Task: estimate the vdW-DF3-opt2 result for Re2P [Pnma].
Answer: bulk modulus 308 GPa
When it is measured, the bulk modulus is 304 GPa (powder).

Q: What does revPBE give for α-diplatinum silicide?
A: The volume is 16.0 Å³ per atom.
Experimentally, it has a volume of 15.49 Å³/atom (diffraction).

Q: What does B3LYP give for Zn3In2S6 [P3m1]?
A: The calculated band gap is 0.68 eV.
When it is measured, the optical gap is 2.74 eV (extrapolated as for an indirect gap, at room temperature, by diffuse reflectance, on a powder).

Task: estimate the BLYP result for iron monoaluminide (FeAl) [Pm-3m].
Answer: spin moment of Fe 0.69 μB
Experimentally, it has an ordered moment of 0 μB (for Fe).

Q: What does PBE+D3 give for europium diselenide (EuSe2) [I4/mcm]?
A: The spin moment of Eu is 6.68 μB.

Task: estimate the DFT-LDA result for YbFe2O4 [R-3m].
Answer: lattice constant a 3.372 Å and lattice constant c 24.286 Å
Experiment gives it a = 3.45 Å.

Task: estimate the PET-OMATPES (a learned potential that was trained on r2SCAN), at its own relaxed structure and not DFT's result for YGa2 [P6/mmm].
Answer: volume 20.8 Å³ per atom
Experiment gives it a volume of 21.05 Å³/atom (diffraction).

Task: estimate the DFT (PBEsol) result for iron(II) aluminate (FeAl2O4) [Fd-3m].
Answer: lattice constant a 8.131 Å
In experiments on FeAl2O4 (Fd-3m), a = 8.152 Å (cubic, XRD database card).

Task: estimate the diffusion Monte Carlo result for WCl6 [R-3] (on the r2SCAN+rVV10 structure).
Answer: cohesive energy 3.13 eV per atom

Task: estimate the BLYP result for K3Nb2AsSe11 [Cc] (remark: it relaxed far from the starting structure).
Answer: formation energy -0.76 eV per atom

Q: What does G₀W₀@r2SCAN give for B1 yttrium mononitride (on the r2SCAN structure)?
A: The calculated band gap is 1.17 eV.
In experiments on it, the band gap is 1.5 eV.

Task: estimate the DFT (PBE) result for vacancy-ordered layered perovskite cesium bismuth bromide.
Answer: lattice constant a 8.208 Å and lattice constant c 10.120 Å
Experiment gives it a = 7.969, c = 9.858 Å (trigonal (I), 300 K, powder XRD).

Task: estimate the revPBE result for La4FeSb2S10 [Pbcm].
Answer: volume 23.2 Å³ per atom
Measurements on it find a volume of 22.43 Å³/atom (293 K, diffraction).

Q: What does optB88-vdW give for bcc tantalum metal?
A: The bulk modulus is 199 GPa.
Experimentally, it has a bulk modulus of 200 GPa (300 K).

Q: What does vdW-DF-cx give for SrFe2As2 [I4/mmm] (remark: without LO-TO splitting)?
A: The highest zone-center phonon is 302 cm⁻¹.
As measured, SrFe2As2 (I4/mmm) has a highest zone-centre phonon of 264 cm⁻¹ (tetragonal ThCr2Si2 type, 300 K, polarized Raman scattering).

Q: What does rev-vdW-DF2 give for LaIn3 [Pm-3m]?
A: The volume is 26.9 Å³ per atom.